Calculated properties

According to optB88-vdW, ZrTiS2Se2 (space group P3m1) (-1.5% biaxial strain in the (0001) plane) has a mean atomic volume of 22.3 A^3/atom. At the EAM (force field) level, Fe₂Co₃Ni₃ (space group No. 69) (-4.5% uniaxial strain along [010]) shows a mean atomic volume of 11.1 A^3/atom. At the MACE-MPA-0 (machine-learned potential) level, Ga₃PAs₂ (space group No. 156) (-3% uniaxial strain along [1-100]) shows a mean atomic volume of 22.4 A^3/atom. At the PET-MAD-S 1.6 (machine-learned potential) level, ZnS (space group P63mc) (-0.75% uniaxial strain along [0001]) shows a mean atomic volume of 19.5 A^3/atom. In the lab, unstrained ZnS (16-layer polytype, P63mc) shows a volume of 19.78 Å³/atom (diffraction). At the GGA-PBEsol level, MnNiF₄ (space group No. 65) shows a mean atomic volume of 11.8 A^3/atom. According to PBE+D3(BJ), W₄S₃Se₅ (space group No. 156) (P3m1 order with 25% unlike pairs) has a mean atomic volume of 18.9 A^3/atom. According to MACE-MPA-0 (machine-learned potential), InBAlN3 (space group P21) (-3.6% uniaxial strain along [010]) has a mean atomic volume of 10.0 A^3/atom. At the GGA-PBEsol level, Fe₃Ni₃O₈ (space group No. 44) (+0.8% uniaxial strain along [001]) (remark: doubtful) shows a mean atomic volume of 9.4 A^3/atom. At the PET-MAD-S 1.6 (machine-learned potential) level, NiMoAl₁₀ (space group No. 149) (-1% biaxial strain in the (0001) plane) shows a mean atomic volume of 14.5 A^3/atom. At the PET-MAD-S 1.6 (machine-learned potential) level, Hf2VCN2 (space group Immm) (-2.4% biaxial strain in the (001) plane) shows a mean atomic volume of 10.7 A^3/atom. At the SevenNet-0+D3(BJ) (machine-learned potential) level, K2CO3 (space group P63/mmc) (-1.5% uniaxial strain along [0001]) shows a mean atomic volume of 16.4 A^3/atom. When unstrained K2CO3 (P21/c) is measured, the volume is 15.71 Å³/atom (diffraction). At the CHGNet 0.3.0 (machine-learned potential) level, InY₂AlN₄ (space group No. 156) (+0.5% biaxial strain in the (0001) plane) shows a mean atomic volume of 16.1 A^3/atom. According to DFT-LDA, alpha-zirconium has a mean atomic volume of 21.8 A^3/atom. When Zr (P63/mmc) is measured, the volume is 23.28 Å³/atom (diffraction). At the GGA-PBEsol level, BeCdSi2P4 (space group I-4) shows a mean atomic volume of 18.7 A^3/atom. At the PET-OMAD-S+D3(BJ) (machine-learned potential) level, tetragonal BaTiO3 (space group P4mm) (at 8 GPa) (remark: doubtful) shows a mean atomic volume of 11.8 A^3/atom. In the lab, BaTiO3 (P4mm) at ambient pressure shows a volume of 12.81 Å³/atom (298 K, diffraction). At the PBE+D3(BJ) level, SnPtS₂Se₂ (space group No. 6) shows a mean atomic volume of 21.2 A^3/atom. At the PET-OMAD-S (machine-learned potential) level, Sn₂SSe (space group No. 123) shows a mean atomic volume of 25.0 A^3/atom. At the RPBE level, WGe2 (space group I4/mmm) shows a mean atomic volume of 15.7 A^3/atom. At the SCAN level, CsTlBr2 (space group P-3m1) shows a mean atomic volume of 42.0 A^3/atom. At the PET-OMAD-S (machine-learned potential) level, Ti₈Si₅Ge₃ (space group No. 10) (+3% uniaxial strain along [001]) shows a mean atomic volume of 14.8 A^3/atom. At the SevenNet-l3i5 (machine-learned potential) level, PdNiGe₂ (space group No. 31) shows a mean atomic volume of 15.1 A^3/atom. According to GGA-PBE, HgZnTe2 (space group R3m) has a mean atomic volume of 33.5 A^3/atom. According to r2SCAN meta-GGA, Rb₂SnBr₄Cl₂ (space group No. 139) has a mean atomic volume of 32.7 A^3/atom. According to MACE-MPA-0+D3(BJ) (machine-learned potential), t-tellurium (+2% uniaxial strain along [1-100]) (remark: doubtful: it relaxed to a cell whose proportions differ from the given one's by over 8%) has a mean atomic volume of 30.9 A^3/atom. Experiment gives unstrained Te (P3221) a volume of 33.77 Å³/atom (diffraction).